compound; space group; case; lab value; theory; result
Sc2Cu5Al5; Pmmm; -; -; r²SCAN; "shear modulus 80 GPa; elastic modulus 196 GPa"
BiTaO4; Pbcn; (1 1 0) face; -; r2SCAN+rVV10; VBM depth below vacuum 6.0 eV
Ni12Pt3Al; P4/mmm; -; -; r²SCAN; "density ρ 11.72 g/cm3; E_compound − E_competing phases 39 meV atom⁻¹; crystal binding energy relative to isolated atoms 4.94 eV/atom; total DOS at the Fermi energy 1.12 per eV per atom"
TaNb2C3; C2/m; -; -; Meep, on r2SCAN; "WGP extinction ratio at 365 nm 23.1 dB; WGP transmittance at 365 nm 68 %"
Ho3O2Se; P-3m1; spin-orbit: if heavy; -; anisotropic Eliashberg theory in r2SCAN; T_c (anisotropic Eliashberg, r2SCAN, any SOC correction included) 7.1 K
RbMoSbO6; Imma; -; -; r²SCAN; B_0 124 GPa
A15 Zr3Au; Pm-3n; -; -; r²SCAN; "shear modulus 56 GPa; elastic modulus 146 GPa"
wolframite-type ScTaO4; -; -; -; HSE06, of the electrons alone, at long wavelengths; "birefringence Δn 0.089; n 2.078"
Hf4Al3; P6/mmm; -; -; a learned potential, quasi-harmonic to first order, on a structure that the potential relaxed and DFT didn't; linear thermal expansion coefficient α_c at 300 K calculated with a machine learning interatomic potential 10.2 ppm/K
KNaSO4; P3m1; (11-20) face; -; r2SCAN+rVV10; VBM depth below vacuum 6.4 eV
AgZnGaSe3; Cm; (0 1 0) face; -; r2SCAN+rVV10; VBM depth below vacuum 5.8 eV
AgBiOS; P4/nmm; -; band gap 1.5 eV (tetragonal ZrSiCuAs type, powder, diffuse reflectance UV-Vis); HSE; calculated band-gap energy 1.4 eV